DFT results

LiBaGaF₆ [#216]; GGA-PBE; mean atomic volume 14 Å^3/atom
Y2WO6 [I-42m]; GGA-PBE; mean atomic volume 15 Å^3/atom; vs experiment: Y2WO6 (P212121): volume = 12.98 Å³/atom (diffraction)
Rb₂PdVBr₆ [#123]; r2SCAN meta-GGA; formation energy from the elements -1.3 eV atom⁻¹
RbLiMgO2 [C2/m]; evGW0; theoretical band gap 6.5 eV
NiMn₂(BO₃)₂ [#34], transition: Curie; r2SCAN+U fit to orders; mean-field TC from exchange constants fitted to the energies of magnetic configurations 72 K; paramagnetic Curie temperature θp by total-energy mapping of magnetic orders -71 K; spin-wave bandwidth (total-energy mapping method) 16 meV; Dsw (energy-mapping method) 88 meV Å²
P₈S₁₉ [#146]; r2SCAN+D4; ρ 1.78 g/cm3
NbNiAl [#63]; r2SCAN+rVV10; ρ 7.09 g/cm3; ΔE vs. competing phases -10 meV per atom; crystal binding energy relative to isolated atoms 5.63 eV atom⁻¹; D(EF) 0.67 per eV per atom
TiCo₂Sn₂ [#164]; r2SCAN meta-GGA; shear modulus 76 GPa; modulus of elasticity 194 GPa
Cs₃ZnP₂H [#8]; r2SCAN meta-GGA; mean atomic volume 41 Å^3/atom
OsSiSe [#14]; r2SCAN meta-GGA; shear modulus 121 GPa; modulus of elasticity 292 GPa
RbPt₂S₃ [#166]; r2SCAN+rVV10; mean atomic volume 24 Å^3/atom
magnesite (MgCO3) [R-3c]; DD-r2SCANH; Eg^dir − Eg (DD-r2SCANH) 0.45 eV
YMn4Fe8 [Fmm2]; r2SCAN meta-GGA; total magnetic moment per atom 1.5 μ_B/atom
Ti₃Re₃GeSi₂ [#189]; r2SCAN meta-GGA; total magnetic moment per atom 0.0 μ_B/atom
KGdGeSe4 [P21]; GGA-PBE; theoretical band gap 1.2 eV
MgV2O6 [I4/mmm]; r2SCAN meta-GGA; formation energy from the elements -2.6 eV atom⁻¹; vs experiment: MgV2O6 (C2/m): formation enthalpy = -2208.3 kJ/mol (298 K)